Computed values

When a nanosheet of NbW2S5Se is calculated with DFT-PBE (remark: doubtful), the vacuum work function is 5.76 eV.
We ran SevenNet-l3i5 (machine-learned potential) on monoclinic PtPdSi [Pm] ((001) in-plane biaxial strain of +0.75%) and found that its volume per atom is 14.7 A^3/atom.
We ran DFT-PBEsol on Sr2HfSnO6 [I4/m] and found that its volume per atom is 13.4 A^3/atom.
We ran DFT-PBE on orthorhombic VTi2Si6 [Fmmm] and found that its density of states within about 0.2 eV of the Fermi energy is 0.656 states/eV per atom.
We ran DFT-r2SCAN on hexagonal SnGe [P63/mmc] and found that its formation energy per atom is 0.31 eV atom⁻¹.
We ran DFT-PBE on a nanosheet of PtSn2S6 and found that its calculated minimum vertical band gap is 1.910 eV.
When tetragonal TeSe2 [P43212] ((110) in-plane biaxial strain of +1%) is calculated with DFT-PBE, the length of lattice vector a is 6.509 Å, the unit-cell edge length c is 9.266 Å, the theoretical density is 4.831 g/cm3, the mean NN distance is 2.616 Å, the shortest Te–X distance (X in the first shell) is 2.615 Å and the longest Te bond length in the first coordination shell is 2.817 Å.
When H2YGaO4 [Pm] is calculated with PET-MAD-S 1.6 (machine-learned potential), the volume per atom is 9.6 A^3/atom.
When orthorhombic Ni2AlAs [Pmc21] ((100) in-plane biaxial strain of +3%) is calculated with DFT-PBEsol, the density of states within about 0.2 eV of the Fermi energy is 0.380 states/eV per atom, the strain energy is 10.78 meV/atom and the mean biaxial stress (tension positive) is 4.228 GPa.
When CuCNS [P63mc] is calculated with DFT-PBE, the softest optical mode frequency at q = 0 (negative if unstable) is 41.46 1/cm.
When hexagonal InGaBiBr [P63mc] is calculated with SevenNet-l3i5 (machine-learned potential) (remark: doubtful: it includes the strain energy of another functional's geometry), the formation energy per atom is -0.13 eV atom⁻¹.
We ran DFT-PBEsol on tetragonal Fe6SnGeC2 [P4/mmm] and found that its formation energy per atom is -0.08 eV atom⁻¹.
Experimentally, GaSb (F-43m) has a formation enthalpy of -41.9 kJ/mol. We ran r²SCAN+rVV10 on zinc-blende gallium(III) antimonide [F-43m] and found that its formation energy per atom is -0.20 eV atom⁻¹.
We ran TPSS on orthorhombic Co2NiCu2 [Immm] and found that its magnetic moment per atom is 0.70 μ_B/atom.
In the lab, ZnSe0.5Te0.5 (alloy, F-43m) shows a band gap of 2.12 eV. When rhombohedral Zn2SeTe [R3m] is calculated with PBE0@PBE, the calculated bandgap energy is 2.10 eV.
We ran DFT-PBE on trigonal La2Y2Sc2O9 [P3m1] and found that its formation energy per atom is -3.35 eV atom⁻¹.